DFT results

Q: What does DFT (r2SCAN) give for MgScCu3Ag (space group No. 160)?
A: The unit-cell edge length a is 5.014 Å, the lattice constant c is 12.82 Å, the ρ is 6.564 g/cm3 and the average distance from each atom to its closest neighbor is 2.661 Å.

When unstrained Sr2AlNbO6 (Fm-3m) is measured, a = 7.779 Å (295 K, X-ray powder diffraction).
Q: What does DFT (r2SCAN) give for cubic double perovskite Sr2AlNbO6 (+1.5% [111] uniaxial strain)?
A: The unit-cell edge length a is 7.810 Å, the ρ is 5.455 g/cm3, the average distance from each atom to its closest neighbor is 2.091 Å, the shortest Sr nearest-neighbour distance is 2.745 Å, the first-shell Sr bond distance (max.) is 2.786 Å and the average transverse strain is -0.318 %.

Task: estimate the DFT (r2SCAN) result for BaMgAu2 (space group R-3m).
Answer: unit-cell edge length a 4.716 Å, lattice constant c 16.80 Å, ρ 8.554 g/cm3 and average distance from each atom to its closest neighbor 2.941 Å

In the lab, BN (cubic (zincblende), F-43m) shows a density of 3.5 g/cm³ (X-ray lattice constant).
Q: What does r²SCAN+rVV10 give for BN (space group Fmm2)?
A: The unit-cell edge length a is 2.504 Å, the lattice constant b is 6.532 Å, the lattice constant c is 4.329 Å, the ρ is 2.328 g/cm3, the average distance from each atom to its closest neighbor is 1.444 Å and the shortest N nearest-neighbour distance is 1.444 Å.

Q: What does DFT (r2SCAN) give for YMnFeGe2 (space group I-4m2)?
A: The unit-cell edge length a is 3.974 Å, the lattice constant c is 10.95 Å, the ρ is 6.627 g/cm3, the average distance from each atom to its closest neighbor is 2.601 Å and the mean Fe–neighbor distance (4 nearest neighbors) is 2.483 Å.

Task: estimate the DFT (r2SCAN) result for NbCoSi (space group No. 216) (+4.5% [111] uniaxial strain).
Answer: unit-cell edge length a 5.639 Å, ρ 6.679 g/cm3, average distance from each atom to its closest neighbor 2.412 Å, shortest Si nearest-neighbour distance 2.409 Å, first-shell Si bond distance (max.) 2.538 Å and average transverse strain -1.132 %

Q: What does DFT-PBEsol give for La6Tl3In (space group Pmm2)?
A: The unit-cell edge length a is 5.199 Å, the lattice constant c is 7.358 Å, the ρ is 8.341 g/cm3 and the average distance from each atom to its closest neighbor is 3.113 Å.

Q: What does DFT-PBEsol give for Mn2GaSi (space group No. 71)?
A: The unit-cell edge length a is 3.729 Å, the lattice constant b is 3.737 Å, the lattice constant c is 6.854 Å, the ρ is 7.221 g/cm3, the average distance from each atom to its closest neighbor is 2.532 Å and the mean Ga–neighbor distance (12 nearest neighbors) is 2.569 Å.

Measurements on unstrained SiC (2H wurtzite, P63mc) find a density of 3.2 g/cm³ (single crystal, X-ray density, X-ray diffraction). Measurements on unstrained SiC (α, wurtzite, P63mc) find a = 3.081, c = 5.039 Å.
Q: What does DFT (r2SCAN) give for 2H-SiC (-1.5% biaxial strain parallel to (11-20))?
A: The unit-cell edge length a is 3.044 Å, the lattice constant c is 4.971 Å, the ρ is 3.306 g/cm3, the average distance from each atom to its closest neighbor is 1.862 Å, the shortest C nearest-neighbour distance is 1.862 Å and the first-shell C bond distance (max.) is 1.873 Å.

Q: What does DFT (r2SCAN) give for Ag2AsOF5 (space group No. 44)?
A: The unit-cell edge length a is 6.197 Å, the lattice constant b is 7.874 Å, the lattice constant c is 6.276 Å, the ρ is 4.356 g/cm3 and the average distance from each atom to its closest neighbor is 1.854 Å.

Q: What does DFT-PBEsol give for MoRu (space group No. 59)?
A: The unit-cell edge length a is 2.692 Å, the lattice constant b is 4.433 Å, the lattice constant c is 4.820 Å, the ρ is 11.38 g/cm3 and the average distance from each atom to its closest neighbor is 2.644 Å.

In experiments on Ba2HfS4 (I4/mmm), a = 4.834, c = 15.842 Å (powder X-ray diffraction).
Task: estimate the hybrid DFT (HSE06) result for Ba2HfS4 (space group No. 139).
Answer: unit-cell edge length a 4.931 Å, lattice constant c 15.72 Å, ρ 5.051 g/cm3 and average distance from each atom to its closest neighbor 2.664 Å

Q: What does DFT (r2SCAN) give for PdAlO2 (space group No. 166)?
A: The unit-cell edge length a is 2.830 Å, the lattice constant c is 17.93 Å, the ρ is 6.627 g/cm3 and the average distance from each atom to its closest neighbor is 1.928 Å.

Q: What does HSE06+D3 give for GeH3Cl (space group No. 36) (external pressure of 4 GPa)?
A: The unit-cell edge length a is 6.496 Å, the lattice constant b is 5.131 Å, the lattice constant c is 7.745 Å, the ρ is 2.859 g/cm3, the average distance from each atom to its closest neighbor is 1.646 Å and the mean distance between the germanium site and the 3 closest atoms is 1.505 Å.

Q: What does DFT (r2SCAN) give for InAl3Ga2N6 (space group Cm) (-1.5% biaxial strain in the (001) plane)?
A: The unit-cell edge length a is 5.466 Å, the lattice constant b is 9.456 Å, the lattice constant c is 5.205 Å, the ρ is 5.175 g/cm3, the average distance from each atom to its closest neighbor is 1.903 Å and the shortest In nearest-neighbour distance is 2.120 Å.

Q: What does hybrid DFT (HSE06) give for AgCd2AlTe4 (space group No. 121)?
A: The unit-cell edge length a is 6.477 Å, the lattice constant c is 12.61 Å, the ρ is 5.465 g/cm3, the average distance from each atom to its closest neighbor is 2.707 Å, the shortest Cd nearest-neighbour distance is 2.836 Å and the first-shell Cd bond distance (max.) is 2.836 Å.